Formula, Space group, Case, Functional, Result, experiment
WOsB2, P-6m2, -, "r²SCAN, harmonic", "r2SCAN frequency of the lowest optical mode at Γ (negative values denote imaginary frequencies) 168 cm-1; highest Γ-point phonon frequency without LO-TO splitting (r2SCAN) 760 cm-1; lowest cell-doubling phonon frequency (r2SCAN, negative if imaginary) 110 cm-1; r2SCAN imaginary soft-mode frequency (most negative value, 0 if none) 0 cm-1; phonon cutoff frequency from r2SCAN 760 cm-1; average phonon frequency (r2SCAN) 387 cm-1", -
Lu4HfGe2O12, C2/m, -, "r²SCAN, harmonic", "r2SCAN frequency of the lowest optical mode at Γ (negative values denote imaginary frequencies) 103 cm-1; highest Γ-point phonon frequency without LO-TO splitting (r2SCAN) 738 cm-1; lowest cell-doubling phonon frequency (r2SCAN, negative if imaginary) 72 cm-1; r2SCAN imaginary soft-mode frequency (most negative value, 0 if none) 0 cm-1; phonon cutoff frequency from r2SCAN 749 cm-1; average phonon frequency (r2SCAN) 364 cm-1", -
ZnAl3ZrN5, R3m, -, "r²SCAN, harmonic", "r2SCAN frequency of the lowest optical mode at Γ (negative values denote imaginary frequencies) 95 cm-1; highest Γ-point phonon frequency without LO-TO splitting (r2SCAN) 841 cm-1; lowest cell-doubling phonon frequency (r2SCAN, negative if imaginary) 50 cm-1; r2SCAN imaginary soft-mode frequency (most negative value, 0 if none) 0 cm-1; phonon cutoff frequency from r2SCAN 869 cm-1; average phonon frequency (r2SCAN) 449 cm-1", -
TlRaO3, Pm-3m, -, "r²SCAN, harmonic", "r2SCAN frequency of the lowest optical mode at Γ (negative values denote imaginary frequencies) 86 cm-1; highest Γ-point phonon frequency without LO-TO splitting (r2SCAN) 542 cm-1; lowest cell-doubling phonon frequency (r2SCAN, negative if imaginary) -151 cm-1; r2SCAN imaginary soft-mode frequency (most negative value, 0 if none) -151 cm-1; phonon cutoff frequency from r2SCAN 544 cm-1; r2SCAN octahedral tilt mode frequency (negative if imaginary) 51 cm-1", -
CuGaGe2P4, P-42m, -, "r²SCAN+rVV10, harmonic", "r2SCAN frequency of the lowest optical mode at Γ (negative values denote imaginary frequencies) 107 cm-1; highest Γ-point phonon frequency without LO-TO splitting (r2SCAN) 394 cm-1; lowest cell-doubling phonon frequency (r2SCAN, negative if imaginary) 77 cm-1; r2SCAN imaginary soft-mode frequency (most negative value, 0 if none) 0 cm-1; phonon cutoff frequency from r2SCAN 412 cm-1; average phonon frequency (r2SCAN) 253 cm-1", -
Ru4RhPdAg6Zn3Ge2Si, P4mm, -, "r²SCAN, harmonic", "r2SCAN frequency of the lowest optical mode at Γ (negative values denote imaginary frequencies) -18 cm-1; highest Γ-point phonon frequency without LO-TO splitting (r2SCAN) 379 cm-1; lowest cell-doubling phonon frequency (r2SCAN, negative if imaginary) -56 cm-1; r2SCAN imaginary soft-mode frequency (most negative value, 0 if none) -56 cm-1; phonon cutoff frequency from r2SCAN 379 cm-1", -
Sc2O2S (scandium oxysulfide), P6_3/mmc, -, "r²SCAN, harmonic", "r2SCAN frequency of the lowest optical mode at Γ (negative values denote imaginary frequencies) 99 cm-1; highest Γ-point phonon frequency without LO-TO splitting (r2SCAN) 623 cm-1; lowest cell-doubling phonon frequency (r2SCAN, negative if imaginary) 61 cm-1; r2SCAN imaginary soft-mode frequency (most negative value, 0 if none) 0 cm-1; phonon cutoff frequency from r2SCAN 623 cm-1; average phonon frequency (r2SCAN) 334 cm-1", -
BNSe, P2_1, -, "r²SCAN+rVV10, harmonic", "r2SCAN frequency of the lowest optical mode at Γ (negative values denote imaginary frequencies) 7 cm-1; highest Γ-point phonon frequency without LO-TO splitting (r2SCAN) 1374 cm-1; lowest cell-doubling phonon frequency (r2SCAN, negative if imaginary) 3 cm-1; r2SCAN imaginary soft-mode frequency (most negative value, 0 if none) 0 cm-1; phonon cutoff frequency from r2SCAN 1546 cm-1; average phonon frequency (r2SCAN) 603 cm-1", -
KF, P63/mmc, -, "r²SCAN, harmonic", "r2SCAN frequency of the lowest optical mode at Γ (negative values denote imaginary frequencies) 117 cm-1; highest Γ-point phonon frequency without LO-TO splitting (r2SCAN) 288 cm-1; lowest cell-doubling phonon frequency (r2SCAN, negative if imaginary) 70 cm-1; r2SCAN imaginary soft-mode frequency (most negative value, 0 if none) 0 cm-1; phonon cutoff frequency from r2SCAN 336 cm-1; average phonon frequency (r2SCAN) 168 cm-1", KF (Fm-3m): highest zone-centre phonon = 185.8 cm⁻¹
TiCo4BeGa2, P4/mmm, -, "r²SCAN, harmonic", "r2SCAN frequency of the lowest optical mode at Γ (negative values denote imaginary frequencies) 141 cm-1; highest Γ-point phonon frequency without LO-TO splitting (r2SCAN) 386 cm-1; lowest cell-doubling phonon frequency (r2SCAN, negative if imaginary) 100 cm-1; r2SCAN imaginary soft-mode frequency (most negative value, 0 if none) 0 cm-1; phonon cutoff frequency from r2SCAN 394 cm-1; average phonon frequency (r2SCAN) 240 cm-1", -
PbBiCuTe3, Pnma, -, "r²SCAN, harmonic", "r2SCAN frequency of the lowest optical mode at Γ (negative values denote imaginary frequencies) 9 cm-1; highest Γ-point phonon frequency without LO-TO splitting (r2SCAN) 157 cm-1; lowest cell-doubling phonon frequency (r2SCAN, negative if imaginary) 5 cm-1; phonon cutoff frequency from r2SCAN 158 cm-1", -
Rb2CaSnTe4, I-42m, -, "r²SCAN+rVV10, harmonic", "r2SCAN frequency of the lowest optical mode at Γ (negative values denote imaginary frequencies) 50 cm-1; highest Γ-point phonon frequency without LO-TO splitting (r2SCAN) 202 cm-1; lowest cell-doubling phonon frequency (r2SCAN, negative if imaginary) -16 cm-1; r2SCAN imaginary soft-mode frequency (most negative value, 0 if none) -16 cm-1; phonon cutoff frequency from r2SCAN 217 cm-1", -
Mg2Si5O12, I222, -, "r²SCAN, harmonic", "r2SCAN frequency of the lowest optical mode at Γ (negative values denote imaginary frequencies) 19 cm-1; highest Γ-point phonon frequency without LO-TO splitting (r2SCAN) 1173 cm-1; lowest cell-doubling phonon frequency (r2SCAN, negative if imaginary) 38 cm-1; r2SCAN imaginary soft-mode frequency (most negative value, 0 if none) 0 cm-1; phonon cutoff frequency from r2SCAN 1202 cm-1; average phonon frequency (r2SCAN) 529 cm-1", -
Zn4H2SCl4, Cmc2_1, -, "r²SCAN, harmonic", "r2SCAN frequency of the lowest optical mode at Γ (negative values denote imaginary frequencies) 25 cm-1; highest Γ-point phonon frequency without LO-TO splitting (r2SCAN) 1652 cm-1; lowest cell-doubling phonon frequency (r2SCAN, negative if imaginary) 18 cm-1; r2SCAN imaginary soft-mode frequency (most negative value, 0 if none) 0 cm-1; phonon cutoff frequency from r2SCAN 1655 cm-1; average phonon frequency (r2SCAN) 332 cm-1", -
Ga2Se5, P21212, -, "r²SCAN+rVV10, harmonic", "r2SCAN frequency of the lowest optical mode at Γ (negative values denote imaginary frequencies) 33 cm-1; highest Γ-point phonon frequency without LO-TO splitting (r2SCAN) 291 cm-1; lowest cell-doubling phonon frequency (r2SCAN, negative if imaginary) 18 cm-1; r2SCAN imaginary soft-mode frequency (most negative value, 0 if none) 0 cm-1; phonon cutoff frequency from r2SCAN 291 cm-1; average phonon frequency (r2SCAN) 152 cm-1", -
CoSn3F3, Pm-3m, element: Sn, "r²SCAN+rVV10, harmonic", "r2SCAN frequency of the lowest optical mode at Γ (negative values denote imaginary frequencies) -102 cm-1; highest Γ-point phonon frequency without LO-TO splitting (r2SCAN) 333 cm-1; lowest cell-doubling phonon frequency (r2SCAN, negative if imaginary) -70 cm-1; r2SCAN imaginary soft-mode frequency (most negative value, 0 if none) -102 cm-1; phonon cutoff frequency from r2SCAN 347 cm-1", -